## AgMgSr (space group P4/nmm, tetragonal)
DFT-PBEsol results
elastic constant C33: 43.04 GPa
elastic constant C44: 16.25 GPa
Drude plasma energy (mean over directions): 4.857 eV
Drude plasma energy (in the basal plane): 5.406 eV
Drude plasma energy (along c): 3.510 eV
resistivity times mean free path, ρλ (mean over directions): 13.98 10⁻¹⁶ Ω m²

## WNb₃Ta₂ (space group R3̄m, rhombohedral)
hybrid DFT (HSE06) results
elastic constant C33: 343.1 GPa
elastic constant C44: 95.29 GPa
Poisson's ratio (Hill average): 0.322
longitudinal speed of sound in a polycrystal: 5.146 km/s
transverse speed of sound in a polycrystal: 2.637 km/s
elastic Debye temperature: 335.0 K

## Hg2Mg2Se3Te (space group P-4m2)
DFT-PBEsol results
elastic constant C33: 50.67 GPa
elastic constant C44: 20.16 GPa
Poisson's ratio (Hill average): 0.361
longitudinal speed of sound in a polycrystal: 3.326 km/s
transverse speed of sound in a polycrystal: 1.549 km/s
elastic Debye temperature: 169.5 K

## Sr₂OTe (space group P4/nmm, tetragonal)
DFT-PBEsol results
elastic constant C33: 90.85 GPa
elastic constant C44: 16.04 GPa
Poisson's ratio (Hill average): 0.329

## Ga₂AgHf₃ (space group P4/mmm, tetragonal)
DFT-PBEsol results
elastic constant C33: 193.2 GPa
elastic constant C44: 87.67 GPa
Poisson's ratio (Hill average): 0.303
longitudinal speed of sound in a polycrystal: 4.054 km/s
transverse speed of sound in a polycrystal: 2.154 km/s
elastic Debye temperature: 273.7 K

## Zn₄SSeTe₂ (space group I4̄2m, tetragonal)
DFT (LDA) results
elastic constant C33: 89.03 GPa
elastic constant C44: 38.94 GPa
highest zone-centre vibration of the computed cell: 292.4 cm⁻¹
Poisson's ratio (Hill average): 0.303
longitudinal speed of sound in a polycrystal: 4.346 km/s
transverse speed of sound in a polycrystal: 2.308 km/s

## WC-type molybdenum monophosphide
DFT-PBEsol results
elastic constant C33: 517.6 GPa
elastic constant C44: 183.7 GPa
Poisson's ratio (Hill average): 0.247
longitudinal speed of sound in a polycrystal: 7.610 km/s
transverse speed of sound in a polycrystal: 4.412 km/s
elastic Debye temperature: 602.8 K
measured: Debye temperature 573 K (hexagonal WC-type, single crystal, calorimetric, specific heat)

## AlIn₂YN₄ (space group I4̄, tetragonal)
DFT (r2SCAN) results
elastic constant C33: 189.8 GPa
elastic constant C44: 74.17 GPa
Poisson's ratio (Hill average): 0.339
longitudinal speed of sound in a polycrystal: 6.190 km/s
transverse speed of sound in a polycrystal: 3.057 km/s
elastic Debye temperature: 417.0 K